First-principles data

compound, symmetry, theory, result, measured
LaAu3Sn2, Immm, r²SCAN, unscreened plasma energy of free electrons 3.58 eV; least unscreened plasma energy over polarisations 2.75 eV; lowest plasmon 11.51 eV; plasmonic quality −ε1/ε2 at 633 nm 0.61; sunlight absorbed by an opaque piece 36 %; daylight through a 10 nm film 26 %, -
La2MgNi2, Immm, r²SCAN, unscreened plasma energy of free electrons 3.24 eV; least unscreened plasma energy over polarisations 2.89 eV; lowest plasmon 11.61 eV; plasmonic quality −ε1/ε2 at 633 nm 0.17; sunlight absorbed by an opaque piece 39 %; daylight through a 10 nm film 23 %, -
Hf4TaRu5, P4/mmm, r²SCAN, unscreened plasma energy of free electrons 3.90 eV; least unscreened plasma energy over polarisations 3.11 eV; lowest plasmon 15.68 eV; sunlight absorbed by an opaque piece 47 %; daylight through a 10 nm film 21 %; width of hyperbolic range 0.00 eV, -
RhPtAuIn, F-43m, r²SCAN, unscreened plasma energy of free electrons 5.09 eV; plasmonic quality −ε1/ε2 at 633 nm 0.15; sunlight absorbed by an opaque piece 41 %; daylight through a 10 nm film 26 %; mean interband ε2 from 800 to 2500 nm 30, -
Sc4Rh3, R-3m, r²SCAN, unscreened plasma energy of free electrons 3.72 eV; least unscreened plasma energy over polarisations 3.57 eV; lowest plasmon 10.83 eV; plasmonic quality −ε1/ε2 at 633 nm 0.22; sunlight absorbed by an opaque piece 44 %; daylight through a 10 nm film 33 %, -
V3WRu2, Cmmm, r²SCAN, unscreened plasma energy of free electrons 3.92 eV; least unscreened plasma energy over polarisations 3.79 eV; lowest plasmon 11.53 eV; sunlight absorbed by an opaque piece 34 %; daylight through a 10 nm film 11 %; width of hyperbolic range 0.00 eV, -
Ca3MgIn2, P4/mmm, r²SCAN, unscreened plasma energy of free electrons 5.30 eV; least unscreened plasma energy over polarisations 5.18 eV; lowest plasmon 10.44 eV; plasmonic quality −ε1/ε2 at 633 nm 0.50; sunlight absorbed by an opaque piece 32 %; daylight through a 10 nm film 34 %, -
Sr2Ag4In3Sn, P-4m2, r²SCAN, unscreened plasma energy of free electrons 4.86 eV; least unscreened plasma energy over polarisations 2.39 eV; lowest plasmon 9.72 eV; plasmonic quality −ε1/ε2 at 633 nm 1.2; sunlight absorbed by an opaque piece 29 %; daylight through a 10 nm film 38 %, -
BaPdGe2, Pmmn, r²SCAN, unscreened plasma energy of free electrons 3.95 eV; least unscreened plasma energy over polarisations 1.24 eV; lowest plasmon 12.20 eV; sunlight absorbed by an opaque piece 53 %; daylight through a 10 nm film 37 %; width of hyperbolic range 0.60 eV, -
CeCu3Mn4O12, Im-3, r2SCAN+U, unscreened plasma energy of free electrons 2.49 eV; sunlight absorbed by an opaque piece 71 %; daylight through a 10 nm film 60 %; mean interband ε2 from 800 to 2500 nm 5.8, -
ZrZn3, P63/mmc, r²SCAN, unscreened plasma energy of free electrons 4.21 eV; least unscreened plasma energy over polarisations 4.00 eV; lowest plasmon 14.92 eV; plasmonic quality −ε1/ε2 at 633 nm 0.03; sunlight absorbed by an opaque piece 44 %; daylight through a 10 nm film 28 %, -
YPd2Zn4, P4_2/mnm, r²SCAN, unscreened plasma energy of free electrons 5.25 eV; least unscreened plasma energy over polarisations 4.69 eV; lowest plasmon 12.05 eV; plasmonic quality −ε1/ε2 at 633 nm 0.54; sunlight absorbed by an opaque piece 34 %; daylight through a 10 nm film 30 %, -
ZrNiZn2, Pmmn, r²SCAN, unscreened plasma energy of free electrons 4.08 eV; least unscreened plasma energy over polarisations 3.37 eV; lowest plasmon 15.03 eV; plasmonic quality −ε1/ε2 at 633 nm 0.14; sunlight absorbed by an opaque piece 39 %; daylight through a 10 nm film 29 %, -
CaCu5-type lanthanum pentanickel, P6/mmm, r²SCAN, unscreened plasma energy of free electrons 3.96 eV; least unscreened plasma energy over polarisations 3.69 eV; lowest plasmon 8.52 eV; plasmonic quality −ε1/ε2 at 633 nm 0.28; sunlight absorbed by an opaque piece 37 %; daylight through a 10 nm film 20 %, -
La2AuSi, P2_1/m, r²SCAN, unscreened plasma energy of free electrons 2.53 eV; least unscreened plasma energy over polarisations 2.25 eV; lowest plasmon 12.56 eV; sunlight absorbed by an opaque piece 49 %; daylight through a 10 nm film 27 %; width of hyperbolic range 0.00 eV, -
Y4SbSe3, I4/mmm, r2SCAN+rVV10, unscreened plasma energy of free electrons 5.29 eV; least unscreened plasma energy over polarisations 5.04 eV; lowest plasmon 2.01 eV; width of clear window above plasmon 0.00 eV; plasmonic quality −ε1/ε2 at 633 nm 0.33; sunlight absorbed by an opaque piece 44 %, -
CeAl4, I4/mmm, r²SCAN, unscreened plasma energy of free electrons 4.52 eV; lowest plasmon 13.81 eV; sunlight absorbed by an opaque piece 37 %; daylight through a 10 nm film 16 %; width of hyperbolic range 0.00 eV; mean interband ε2 from 800 to 2500 nm 44, -
SrPd4P2, P4_2/mnm, r²SCAN, unscreened plasma energy of free electrons 3.60 eV; least unscreened plasma energy over polarisations 3.04 eV; lowest plasmon 16.00 eV; plasmonic quality −ε1/ε2 at 633 nm 0.45; sunlight absorbed by an opaque piece 42 %; daylight through a 10 nm film 36 %, -
Ba2Ag3Ga4Al, P-4m2, r²SCAN, unscreened plasma energy of free electrons 4.42 eV; least unscreened plasma energy over polarisations 3.20 eV; lowest plasmon 11.20 eV; plasmonic quality −ε1/ε2 at 633 nm 0.54; sunlight absorbed by an opaque piece 36 %; daylight through a 10 nm film 33 %, -
Sr2NiPtAl4, Amm2, r²SCAN, unscreened plasma energy of free electrons 3.94 eV; least unscreened plasma energy over polarisations 3.27 eV; lowest plasmon 13.04 eV; plasmonic quality −ε1/ε2 at 633 nm 0.41; sunlight absorbed by an opaque piece 42 %; daylight through a 10 nm film 43 %, -
La2Ge2Bi, Cmmm, r2SCAN+rVV10, unscreened plasma energy of free electrons 3.76 eV; least unscreened plasma energy over polarisations 2.74 eV; lowest plasmon 13.64 eV; sunlight absorbed by an opaque piece 46 %; daylight through a 10 nm film 23 %; width of hyperbolic range 0.00 eV, -
Sr2BiPdO6, P21/c, r²SCAN, unscreened plasma energy of free electrons 2.50 eV; least unscreened plasma energy over polarisations 2.44 eV; lowest plasmon 0.72 eV; interband onset 0.95 eV; width of clear window above plasmon 0.23 eV; sunlight absorbed by an opaque piece 68 %, -
In2Zr3Te6, C2/m, r2SCAN+rVV10, unscreened plasma energy of free electrons 2.63 eV; least unscreened plasma energy over polarisations 1.07 eV; lowest plasmon 0.79 eV; width of clear window above plasmon 0.00 eV; sunlight absorbed by an opaque piece 60 %; daylight through a 10 nm film 41 %, -
La2Al3Si, Pmm2, r²SCAN, unscreened plasma energy of free electrons 3.15 eV; least unscreened plasma energy over polarisations 2.76 eV; lowest plasmon 13.13 eV; plasmonic quality −ε1/ε2 at 633 nm 0.06; sunlight absorbed by an opaque piece 48 %; daylight through a 10 nm film 30 %, -
La4Pd3Al, Pmm2, r²SCAN, unscreened plasma energy of free electrons 2.86 eV; least unscreened plasma energy over polarisations 2.01 eV; lowest plasmon 11.25 eV; plasmonic quality −ε1/ε2 at 633 nm 0.25; sunlight absorbed by an opaque piece 42 %; daylight through a 10 nm film 33 %, -
Sr2Ag4GeSb3, P-4m2, r2SCAN+rVV10, unscreened plasma energy of free electrons 2.83 eV; least unscreened plasma energy over polarisations 1.74 eV; lowest plasmon 12.26 eV; sunlight absorbed by an opaque piece 49 %; daylight through a 10 nm film 37 %; width of hyperbolic range 0.00 eV, -
palladium, R-3m, r²SCAN, unscreened plasma energy of free electrons 6.16 eV; least unscreened plasma energy over polarisations 5.52 eV; lowest plasmon 7.89 eV; plasmonic quality −ε1/ε2 at 633 nm 0.74; sunlight absorbed by an opaque piece 26 %; daylight through a 10 nm film 21 %, Pd (Fm-3m): plasma energy = 5.46 eV (Drude fit by eye to infrared optical constants)
Zr4InAl, C2/m, r²SCAN, unscreened plasma energy of free electrons 3.53 eV; least unscreened plasma energy over polarisations 2.54 eV; lowest plasmon 15.41 eV; sunlight absorbed by an opaque piece 42 %; daylight through a 10 nm film 23 %; width of hyperbolic range 0.00 eV, -
HfPd8, I4/mmm, r²SCAN, unscreened plasma energy of free electrons 5.13 eV; least unscreened plasma energy over polarisations 4.98 eV; lowest plasmon 8.67 eV; plasmonic quality −ε1/ε2 at 633 nm 0.15; sunlight absorbed by an opaque piece 36 %; daylight through a 10 nm film 24 %, -
SrPdCuSbAs, P4/nmm, r²SCAN, unscreened plasma energy of free electrons 4.03 eV; least unscreened plasma energy over polarisations 2.60 eV; lowest plasmon 13.76 eV; plasmonic quality −ε1/ε2 at 633 nm 0.54; sunlight absorbed by an opaque piece 44 %; daylight through a 10 nm film 61 %, -
La5InTe4, I4/m, r2SCAN+rVV10, unscreened plasma energy of free electrons 2.88 eV; least unscreened plasma energy over polarisations 2.71 eV; lowest plasmon 10.56 eV; sunlight absorbed by an opaque piece 60 %; daylight through a 10 nm film 55 %; width of hyperbolic range 0.00 eV, -
Tm3Ir3Ga8, Immm, r²SCAN, unscreened plasma energy of free electrons 3.06 eV; least unscreened plasma energy over polarisations 2.28 eV; lowest plasmon 15.03 eV; sunlight absorbed by an opaque piece 46 %; daylight through a 10 nm film 23 %; width of hyperbolic range 0.00 eV, -